formula & symmetry & system & theory & remark & result & experiment \\
\hline
IrRhAl2 & P4/mmm & superlattice, 1/1 stacking & RPBE & - & heat of formation -1.01 eV atom⁻¹ & - \\
TiMoSi & P3m1 & - & DFT-r2SCAN & - & softest optical mode frequency at q = 0 (negative if unstable) 150.4 1/cm & - \\
chalcopyrite LiGaTe2 & - & at a pressure of 2 GPa & DFT-PBEsol & - & Debye temperature Θ_D from the average sound velocity 172.2 K & - \\
ScAuGe & F-43m & - & DFT (LDA) & - & theoretical electronic band gap 0.36 eV & - \\
Mn2B & I4/mcm & - & DFT-PBEsol & - & elastic modulus C33 541.6 GPa; elastic modulus C44 234.7 GPa; Poisson's ratio (Hill) 0.266; polycrystalline P-wave velocity 8.752 km s⁻¹; shear sound speed (polycrystalline) 4.938 km s⁻¹; Debye temperature Θ_D from the average sound velocity 801.3 K & Mn2B (phase not stated): Debye temperature = 320 K (calorimetric, low-temperature specific heat) \\
NiCuSn & I4mm & - & DFT-PBEsol & - & directionally averaged resistivity–mean free path product 9.337 10⁻¹⁶ Ω m²; in-plane ρλ product 9.136 10⁻¹⁶ Ω m²; c-axis resistivity–mean free path product 9.767 10⁻¹⁶ Ω m²; Poisson's ratio (Hill) 0.391 & - \\
CaCd2As2 & P-3m1 & using the CaCd2Sb2 cell parameters & DFT-PBE & - & theoretical electronic band gap 0.00 eV & - \\
ordered Ge0.75Si0.25 & P-4m2 & -3% biaxial strain parallel to (001) & Tersoff (force field) & - & strain energy per atom 19.88 meV atom⁻¹; average of the two in-plane principal stresses (tension taken as positive) -4.959 GPa & - \\
B2 MgAg & Pm-3m & - & DFT-r2SCAN & without LO-TO splitting & highest optical phonon frequency at Γ 205 1/cm & - \\
rock-salt NaF & Fm-3m & +0.5% biaxial strain parallel to (001) & WC & - & strain energy per atom -0.055 meV atom⁻¹; average of the two in-plane principal stresses (tension taken as positive) 0.550 GPa & - \\
gamma-CuBr & F-43m & - & rSCAN & - & average volume per atom 22.8 A^3/atom & volume = 23.09 Å³/atom (diffraction) \\
3C-SiC & F-43m & - & HSE06@PBE & - & theoretical minimum vertical band gap 5.772 eV & smallest direct gap = 6.0 eV (cubic, 300 K) \\